| Compound | Space group | Case | lab value | Method | Remark | Result |
|---|---|---|---|---|---|---|
| Zn2PBr | R3m, #160 | +2% biaxial strain in the (0001) plane | - | PET-MAD-S 1.6+D3(BJ) (machine-learned potential) | - | frequency of the lowest Γ-point optical mode (negative values denote imaginary frequencies) 57.39 cm-1 |
| AlVSe4 | I-4, #82 | - | - | PBE | - | calculated Eg^dir 0.785 eV |
| P2OSe2 | P4/nmm, #129 | - | - | LDA | without LO-TO splitting | highest optical phonon frequency at Γ 470 cm-1 |
| SrZrO3 | Cmcm | - | SrZrO3 (Pnma): volume = 13.79 Å³/atom (diffraction) | PBE | - | average volume per atom 14.2 Å³ per atom |
| Li2PbTeO6 | R3, #146 | - | - | LDA | doubtful | hole conductivity effective mass (directional harmonic mean) 2.002 m0 |
| Hg4SSeTe2 | P2/m, #10 | - | - | PBE | - | calculated energy gap 0.00 eV |
| 2H-zinc sulfide | - | started as wurtzite | bulk modulus = 76 GPa (single crystal) | Stillinger-Weber (force field) | - | bulk modulus K 80 GPa |
| 1T-hafnium disulfide | - | +3.38% shear strain between [1-100] and [11-20] | unstrained HfS2 (1T, P-3m1): highest zone-centre phonon = 337.4 cm⁻¹ (single crystal, 300 K, Raman scattering) | PET-OMAD-S+D3(BJ) (machine-learned potential) | without LO-TO splitting | highest optical phonon frequency at Γ 336 cm-1 |
| MgO (magnesium oxide) | - | - | band gap = 7.8 eV (rock-salt, approximate) | rSCAN | - | calculated energy gap 5.32 eV |
| HfSiO4 (hafnium silicate) | Cmmm, #65 | at 3 GPa | - | PBEsol | - | electron effective mass m* 0.54 m0 |
| BaYFe3O7 | Cmm2, #35 | - | - | PBE+U | - | net magnetization 0.42 μ_B/atom |
| Ga4SeS3 | P3m1 | +0.8% biaxial strain in the (0001) plane | - | PET-MAD-S 1.6+D3(BJ) (machine-learned potential) | - | elastic strain energy 1.280 meV/atom; average in-plane stress (σxx + σyy)/2 (tensile > 0) 1.119 GPa |
| MnFePt6 | P4/mmm, #123 | - | - | MACE-MPA-0 (machine-learned potential) | - | elastic modulus C44 110.2 GPa; VRH Poisson's ratio 0.330; polycrystalline P-wave velocity 4.518 km s⁻¹; polycrystalline shear wave velocity 2.276 km s⁻¹; Debye temperature from elastic wave velocities 307.3 K |
| rhombohedral Ba2BiTaO6 | - | +2% uniaxial strain along [1-100] | - | MACE-MPA-0 (machine-learned potential) | doubtful: the cells may differ in a second way, such as a distortion that only some of them made, so their differences needn't come from the stated change | average volume per atom 16.4 Å³ per atom |
| GeSiCSn | P3m1 | at 3 GPa | - | rev-vdW-DF2 | - | DOS near EF (about ±0.2 eV) 0.182 states/eV per atom |
| Cr7PbO12 | R-3, #148 | - | - | PBE+U | - | a-axis lattice constant 10.45 angstrom; c-axis lattice parameter 6.679 angstrom |
| O1-NiO2 | P-3m1 | +1.5% biaxial strain in the (0001) plane | - | LDA | doubtful | static dielectric constant κ 17.2 |
| Rh2O3(II)-type indium oxide | - | -1.5% biaxial strain in the (100) plane | In2O3 (Pbcn): a = 7.929, b = 5.482, c = 5.59 Å (powder, on the paper's own axes); unstrained In2O3 (phase not stated): density = 7.179 g/cm³ (cubic) | PBE | - | a-axis lattice constant 8.225 angstrom; length of lattice vector b 5.509 angstrom; c-axis lattice parameter 5.600 angstrom; density ρ 7.268 g/cm^3; mean NN distance 2.151 angstrom; minimum first-shell distance around In 2.146 angstrom |
| Fe4Ni | Fmmm, #69 | - | - | EAM (force field) | - | isotropic shear modulus μ (Hill approximation) 54.32 GPa; E_Hill 148.1 GPa |
| InSb | P63/mmc | - | - | PET-MAD-S 1.6 (machine-learned potential) | - | energy relative to zinc blende 240.4 meV/atom |
| ordered Hf0.5Zr0.5Se2 | P-3m1, #164 | -1% biaxial strain in the (0001) plane | - | PBE+D3(BJ) | doubtful: the gap is so narrow that the bands may be crossed or inverted | calculated Eg^dir 1.013 eV |
| alpha-quartz silica | P3221, #154 | - | band gap = 9.0 eV (quartz, approximate) | PBE | - | calculated energy gap 5.84 eV |
| Lu2CNIBr | - | sheet | - | LDA | - | DOS near EF (about ±0.2 eV) 0.162 states/eV per atom |
| ScInSi2O7 | C2 | +1% biaxial strain in the (010) plane | - | r2SCAN+rVV10 | - | hole conductivity effective mass (directional harmonic mean) 2.284 m0 |
| ZnSb4 | P21/c | - | - | PBE | - | average volume per atom 31.1 Å³ per atom |
| GeSSe | P3m1, #156 | -0.8% biaxial strain in the (0001) plane | - | SevenNet-l3i5+D3(BJ) (machine-learned potential) | without LO-TO splitting | highest optical phonon frequency at Γ 327 cm-1 |
| ordered Ge0.25Si0.75 | P-4m2, #115 | +3% biaxial strain in the (100) plane, other dimensions held | - | B3LYP | - | calculated Eg^dir 1.899 eV |
| TiMo3S4Se4 | Pmm2 | +1% biaxial strain in the (010) plane | - | rev-vdW-DF2 | doubtful: the average over energy may be far from the value at the Fermi level itself, and can even change the other way | DOS near EF (about ±0.4 eV) 0.352 states/eV per atom |
| Ta2NbWMo2 | Cmm2, #35 | +1% biaxial strain in the (100) plane | - | PBEsol | - | DOS near EF (about ±0.2 eV) 0.669 states/eV per atom; elastic strain energy 4.285 meV/atom; average in-plane stress (σxx + σyy)/2 (tensile > 0) 4.109 GPa |
| CoGe3Ni2Si3 | I-4m2 | - | - | PET-OMat-S (machine-learned potential) | - | elastic modulus C44 37.49 GPa; VRH Poisson's ratio 0.380; polycrystalline P-wave velocity 5.426 km s⁻¹; polycrystalline shear wave velocity 2.391 km s⁻¹; Debye temperature from elastic wave velocities 331.6 K |
| AlB2N3 | R32, #155 | - | - | HSE06 | - | calculated energy gap 3.44 eV |
| GaSb (gallium antimonide) | - | - | - | PBEsol+D3 | - | average volume per atom 28.6 Å³ per atom |